First-principles data

- Ga(001) (No. 64), 11.6 Å thick: PBE workfunction 4.08 eV [observed: Ga (Cmce): work function 4.2 eV (metallic)]
- WMoSi₄(110) (No. 123), 4.5 Å thick: r2SCAN workfunction 4.40 eV
- TaInPI (No. 156), ultrathin sheet, number of layers: 2: rev-vdW-DF2 (remark: doubtful) workfunction 3.49 eV
- 1T-PtSe₂ (No. 164), ultrathin sheet, number of layers: 4: LDA workfunction 5.06 eV
- NiB (Cmcm), (001) surface, 7.5 Å film: LDA workfunction 5.42 eV
- YAlGe(010) (No. 63), 15.5 Å thick: PBE workfunction 2.48 eV
- SrZrAg₂Ga₂(100) (No. 44), 6.4 Å thick: PBE workfunction 3.32 eV
- CuSnO₂ (No. 99), ultrathin sheet, number of layers: 3: PBEsol+D3(BJ) (remark: doubtful: the k-mesh, or the interpolation on it, may be too coarse) workfunction 5.04 eV
- C, F substituting for C in a sheet, 1 in 32: PW91 workfunction 4.81 eV
- C54-TiSi₂(001), 4.3 Å thick: PBE workfunction 3.97 eV [observed: TiSi2 (Fddd): work function 3.95 eV]
- TiCu₂(001) (No. 63), 10.9 Å thick: LDA workfunction 4.80 eV
- PdSn₄(001) (No. 68), 9.6 Å thick: PBEsol (remark: doubtful: the cells may differ in a second way, such as a distortion that only some of them made, so their differences needn't come from the stated change) workfunction 4.44 eV
- NbWSi₄(010) (No. 11), 4.6 Å thick: PBEsol workfunction 4.29 eV
- Mn₃Ge(111) (No. 221), 4.1 Å thick: WC workfunction 4.65 eV
- MoNiSi (F-43m), (110) surface, 5.9 Å film: PBE workfunction 4.74 eV
- AuPt(110) (No. 123), 11.9 Å thick: PBEsol workfunction 5.60 eV
- ZrMoP₂(112̄0) (No. 187), 8.2 Å thick: PBE workfunction 3.66 eV
- 2H-WSSe (No. 186), ultrathin sheet, number of layers: 4: PBE (remark: doubtful) workfunction 3.16 eV
- YCu2 (Imma), (100) surface, 4.2 Å film: LDA workfunction 3.97 eV
- NbAl(112̄0) (No. 187), 10.3 Å thick: PBEsol workfunction 3.88 eV
- L10 PtFe(110) (No. 123), 5.7 Å thick: PBEsol workfunction 5.13 eV
- body-centered cubic K(001), 13.0 Å thick: WC workfunction 2.13 eV [observed: K (Im-3m): work function 2.2 eV (photoelectric)]
- rocksalt NbC(110), 14.3 Å thick: PBE workfunction 3.88 eV [observed: NbC (Fm-3m): work function 4.1 eV]
- bct In(001), 6.7 Å thick: vdW-DF-cx (remark: doubtful) workfunction 4.24 eV [observed: In (I4/mmm): work function 4.12 eV]
- TiW (Cmmm), (010) surface, 6.8 Å film: r2SCAN workfunction 4.74 eV
- NbVN₂(112̄0) (No. 187), 5.7 Å thick: PBE workfunction 3.97 eV
- CoCdAs (P4/nmm), (100) surface, 10.0 Å film: PBEsol workfunction 4.49 eV
- CoPtNiAl₃(110) (No. 12), 14.6 Å thick: PBE workfunction 4.52 eV
- SrAg₂Si₂(100) (No. 139), 4.4 Å thick: PBE workfunction 3.61 eV
- FePtNi₂(110) (No. 74), 4.2 Å thick: PBEsol workfunction 5.25 eV
- YSn₃(111) (No. 221), 10.6 Å thick: RPBE workfunction 3.72 eV
- WMoC₂(101̄0) (No. 164), 10.1 Å thick: PBEsol workfunction 4.68 eV